First-principles data

- SiC (carborundum) (No. 14): r²SCAN volume 10.6 Å^3/atom [measured: SiC (R3m): volume = 10.33 Å³/atom (diffraction)]
- BaZrO$_3$ (barium zirconium oxide) (No. 74): r²SCAN volume 14.9 Å^3/atom [measured: BaZrO3 (Pm-3m): volume = 14.73 Å³/atom (diffraction)]
- lithium calcium copper oxide LiCa$_7$Cu$_{16}$O$_{32}$ (No. 1): r2SCAN+U volume 10.9 Å^3/atom
- MgNi$_2$O$_{12}$VW$_2$ (No. 13): r²SCAN volume 10.3 Å^3/atom